DFT results

[DFT-LDA] Li-Ag compound LiAg3 in #139, (1 0 0) slab, film 3.9 angstroms in thickness: workfunction = 4.36 eV
[DFT (PBEsol)] Al5P3As2 in #160: lattice constant a = 3.927 Å, lattice parameter c = 48.10 Å, ρ_calc = 2.929 g/cc, mean NN distance = 2.386 Å, minimum atomic pair distance r_min = 2.370 Å
[DFT (PBEsol)] anti-rutile dititanium nitride: heat of formation = -1.45 eV/atom [lab value: formation enthalpy = -397.4 kJ/mol (handbook value quoted as experimental)]
[DFT-LDA] scandium zinc aluminum oxide ScZnAlO4 in #74 (remark: doubtful): direction-averaged hole mass mh (harmonic mean) = 0.932 m₀
[PET-OMat-S (machine-learned potential)] Hf2Au in I4/mmm, (001) surface, 11.5 Å film: γ_surf = 2.34 J m⁻²
[DFT (PBEsol)] orthorhombic MgGeN2 in Pna21, (100) surface, 11.0 Å film: γ_surf = 1.77 J m⁻²
[DFT-LDA] awaruite (Ni3Fe), (1 1 1) slab, film 4.0 angstroms in thickness: density of states N(E) averaged over approximately EF ± 0.2 eV = 1.155 states/eV per atom, maximum site-projected spin moment = 2.775 Bohr magnetons
[MACE-MPA-0 (machine-learned potential)] hafnium zirconium sulfide HfZrS4 in #119: cell volume per atom = 23.7 Å³ per atom
[DFT (PBE)] calcium beryllium germanide CaBe2Ge2 in #129, neutral Ca monovacancy, simulation box of 30 atoms: average nearest-neighbor outward relaxation at the defect site = -0.037 Å, largest host-atom relaxation distance = 0.072 Å
[DFT (PBE)] LaFe2Ge2 in I4/mmm, (101) surface, 3.8 Å film (remark: doubtful): workfunction = 4.63 eV
[PBEsol+D3] Ga2TeSe in #164: computed VBM–CBM gap = 0.34 eV [lab value: GaTe0.5Se0.5 (alloy, monoclinic, C2/m): band gap = 1.8 eV (nanostructure, photoluminescence)]
[DFT (PBE)] TaW in Imma, (010) surface, 9.1 Å film: γ_surf = 2.83 J m⁻²
[HSE06+D3(BJ)] Cd2ZnS3 in P3m1, (11-20) surface, 8.1 Å film: computed Eg (direct) = 2.882 eV
[GFN1-xTB (tight binding)] TaWMo2S8 in P3m1, Sb substituting for S (site 4 of 8), 4.17% Sb (remark: doubtful: it relaxed to a cell whose proportions differ from the given one's by over 8%): density of states N(E) averaged over approximately EF ± 0.4 eV = 0.312 states/eV per atom
[PET-OMat-S+D3(BJ) (machine-learned potential)] barium zirconium titanium oxide Ba2ZrTiO6 in #225, neutral Ti-on-Zr antisite defect, vs. pure elements, 40 atoms/cell: E_f = 1.06 eV
[DFT (PBEsol)] scandium indium oxide ScIn3O6 in #146, Cd substituting for In (site 2 of 3), Cd doping level: 16.7%: total magnetic moment per cell = 0.997 Bohr magnetons, maximum site-projected spin moment = 0.144 Bohr magnetons